DFT results

crystal, symmetry, measured, functional, V/N [Å³ per atom]
A15 V3Pt, -, volume 13.95 Å³/atom (diffraction), vdW-DF-cx, 13.6
SrFe2Se4, "I4/m, #87", -, r²SCAN, 24.8
Mg3ZnIn4As4Se4, "R3m, #160", -, HSE, 27.2
BeZnS2, "Pmn21, #31", -, GGA-PBEsol, 16.5
Y2LuScO6, "P-6m2, #187", -, MACE-MPA-0 (machine-learned potential), 14.3
CoPt5Ni4, P4/mmm, -, SevenNet-0 (machine-learned potential), 13.4
Ga2Te5, "C2/m, #12", -, r²SCAN+D3(BJ), 32.1
Zn2GePbAs4, "Fmm2, #42", -, PET-MAD-S 1.6 (machine-learned potential), 24.5
Mg4PdAl, "I422, #97", -, MACE-MPA-0 (machine-learned potential), 19.8
Hf5N4, "R-3m, #166", -, r²SCAN, 12.9
Ba4GeTeIBr, "P2/m, #10", -, r²SCAN, 42.9
In6AlGa3P10, "C2, #5", -, SevenNet-0 (machine-learned potential), 24.0